Computed values

InGa5N4As2 (No. 8), uniaxial strain ε = +1.5% along [010] by PBEsol → lattice constant a 12.96 Å, lattice constant b 3.549 Å, lattice constant c 8.318 Å, density 6.042 g/cm³, mean distance to the nearest neighbour 2.058 Å, shortest distance from Ga to its first shell of neighbours 1.932 Å
Fe3CoPd4Ni4 (Pmm2), -0.8% biaxial strain in the (001) plane by EAM (force field) → energy relative to the unstrained cell 0.701 meV/atom, mean in-plane stress, positive in tension -1.145 GPa
WTeO6, sheet by PBEsol → lattice constant a 3.764 Å, lattice constant b 3.764 Å, mean distance to the nearest neighbour 1.846 Å, height between the outermost atoms 6.473 Å
BC8 Si by modified Tersoff (force field) → volume 18.1 Å³ per atom; vs experiment: volume = 18.26 Å³/atom (diffraction)
AuGa2 (Fm-3m) by WC → volume 18.9 Å³ per atom; vs experiment: volume = 18.57 Å³/atom (diffraction)
H2CoO2 (No. 164) by r2SCAN+rVV10 → lattice constant a 3.120 Å, lattice constant c 4.512 Å, density 4.057 g/cm³, mean distance to the nearest neighbour 1.192 Å, shortest distance from O to its first shell of neighbours 0.968 Å, longest distance from O to its first shell of neighbours 0.968 Å; vs experiment: a = 3.173, c = 4.64 Å (β, CdI2 type, X-ray diffraction), density = 3.81 g/cm³ (β, C6 type)
GaAl3O6 (R3) by PBEsol → calculated band gap 4.46 eV; vs experiment: GaAl3O6 (alloy, R-3c): band gap = 7.88 eV (film, XPS energy-loss onset)
Cs2PtC2 (P-3m1), -2.25% biaxial strain in the (10-10) plane by r2SCAN → electron effective mass 0.28 electron masses
Pd4GeSn (P-6m2) by PBE+rVV10L (remark: doubtful: it includes the strain energy of another functional's geometry) → formation energy -0.45 eV per atom
FePTe3, 2D slab by WC → density of states within about 0.2 eV of the Fermi level 0.729 states/eV per atom
corundum-type In2O3 (No. 167) by r2SCAN → bulk modulus 176 GPa; vs experiment: bulk modulus = 176 GPa (powder, room-temperature X-ray diffraction in a diamond anvil cell)
Zn2GaAl3O8 (Cm), -0.75% biaxial strain in the (001) plane by MACE-MPA-0+D3(BJ) (machine-learned potential) → energy relative to the unstrained cell 0.899 meV/atom, mean in-plane stress, positive in tension -1.888 GPa
double perovskite Cs2AgInBr6 by AM05 → volume 33.2 Å³ per atom
hcp Au (P63/mmc), +1% biaxial strain in the (11-20) plane, other dimensions held by EAM (force field) (remark: without LO-TO splitting) → highest zone-center phonon 120 cm⁻¹
K2LiFeO3 (No. 67) by PBE+U → formation energy -1.76 eV per atom
ScTaB4 (No. 47) by revPBE → calculated band gap 0.00 eV